LaAlO [P4/nmm], -1% biaxial strain in the (001) plane / PET-OMat-S (machine-learned potential) / volume: 22.3 Å³/atom
NbRu₅CuAl₅ [I-4m2] / GGA-PBEsol / volume: 13.5 Å³/atom
La₂PdZnAs₂O₂ [P-4m2] / r²SCAN / volume: 18.8 Å³/atom
Heusler TiCo2Sn [Fm-3m], -1.5% biaxial strain in the (110) plane / GGA-PBEsol / volume: 13.3 Å³/atom [experiment: unstrained TiCo2Sn (Fm-3m): volume = 14.02 Å³/atom (diffraction)]
LaLiIn [P6₃/mmc] / r²SCAN / volume: 26.3 Å³/atom
In₂Te₃ [I4₁md] / r²SCAN / volume: 42.3 Å³/atom [experiment: In2Te3 (F-43m): volume = 35.18 Å³/atom (diffraction)]
ZnAl₄As₄Te [R3m] / r²SCAN / volume: 23.9 Å³/atom
Y8C2BiP3 [Amm2] / PET-OMat-S (machine-learned potential) / volume: 23.4 Å³/atom